revTPSS gives Pb incorporated on the Au sublattice in tetragonal In₂CuAuTe₄ (space group I4̄2m) (sublattice concentration 1/5) (remark: doubtful: it includes the strain energy of another functional's geometry) an energy of substitution of 0.22 eV.
TASK gives CsTlK2S2 (space group Pmn21) a threshold energy for strong absorption (10 per micrometer) of 3.833 eV, a reflectance R at λ = 589 nm of 11.44 %, an index of refraction n for 589 nm light of 2.022, an optical constant k at λ = 589 nm of 0.000, an index of refraction n for 193 nm light of 1.661 and an optical constant k at λ = 193 nm of 0.764.
DFT (PBEsol) gives Cl substituting for O (site 1 of 2) in Ba2SrFeO6 (space group I4/m) (1 in 24) a unit-cell edge length a of 5.894 Å, a unit cell dimension c of 8.611 Å, an average distance from the dopant atom to the nearest neighboring atom of 2.332 Å and an atomic volume change ΔΩ/Ω_0 of 2.830 %.
HSE06 hybrid DFT gives the (110) surface of Rb4KF5 (space group I4/m) (12.4 Å film) an ionization potential (IP) of 6.84 eV.
HSE12s predicts that a neutral Ni-on-Ge antisite in tetragonal NiPtGe (space group P4/nmm) (cell size N_atoms = 24) has an electronic DOS in a window of about ±0.4 eV centered on the Fermi energy of 0.182 states/eV per atom, a spin polarization ratio near the Fermi energy of -13.03 %, a net magnetic moment of the simulation cell (spin only) of 2.21 Bohr magnetons and a maximum spin magnetic moment on a single atom of 1.634 Bohr magnetons.
DFT (PBEsol) predicts that CoAl5 (space group P-3m1) has a lowest q = 0 optical phonon frequency ν_opt (minus sign if imaginary) of 80.50 cm⁻¹.
PET-OMAD-S (machine-learned potential) gives MgZrPd2 (space group P4/mmm) a mean atomic volume of 17.1 Å³ per atom.
TASK predicts that a sheet of ZrSe2 (space group R-3m) (2 layers) has a CBM depth below vacuum of 4.89 eV. When ZrSe2 (P-3m1) is measured, the electron affinity is 5.02 eV ((001) face, photoemission threshold minus known band gap).
HSE06 hybrid DFT gives the rhombohedral YLaGeSe(112̄0) surface (space group R3m) (8.4 Å slab) (remark: doubtful: it includes the strain energy of another functional's geometry) a surface energy of 1.12 J/m².
DFT (PBEsol) gives orthorhombic Ni₃Cu₂Ti (space group Imm2) an electronic DOS in a window of about ±0.4 eV centered on the Fermi energy of 0.745 states/eV per atom, a Hill-averaged shear modulus G_H of 86.76 GPa, a VRH-averaged elastic modulus E of 226.5 GPa, a frequency of the highest optical mode at Γ in the computed cell of 447.0 cm⁻¹, a mixing enthalpy with respect to F4̄3m TiCu₅ and F4̄3m TiNi₅ of 3.048 meV/atom and a Poisson's ratio ν_H in the Hill approximation of 0.305.
HSE06 hybrid DFT predicts that Ge incorporated on the Ga sublattice in orthorhombic VGaO₄ (space group Cmcm) (sublattice concentration 1/6) (remark: doubtful: it includes the strain energy of another functional's geometry) has an energy of substitution of 2.14 eV.
r2SCAN meta-GGA predicts that Rb6Na2Au4BiSb3 (space group Cm) has a direction-averaged hole mass m_h (harmonic mean) of 1.424 m0 and a mixing enthalpy with respect to Pm Rb₃NaAu₂Sb₂ and Pm Rb₃NaAu₂Bi₂ of 1.618 meV/atom.
HSE06 hybrid DFT gives a (100) thin film of MnBaN₃ (~8 Å thick, indexed on the ordered crystal's axes) an electronic DOS in a window of about ±0.2 eV centered on the Fermi energy of 0.282 states/eV per atom.
WC predicts that tetragonal AuPd₈ (space group I4/mmm) has a theoretical band-gap energy of 0.00 eV.
HSE06 hybrid DFT gives rhombohedral KPF₆ (space group R3̄) (remark: doubtful) a theoretical minimum direct band gap of 9.741 eV.
HSE06 hybrid DFT predicts that the (11-20) surface of CdZn2S2Te (space group P3m1) (4.1 Å film) has an ionization potential (IP) of 6.39 eV.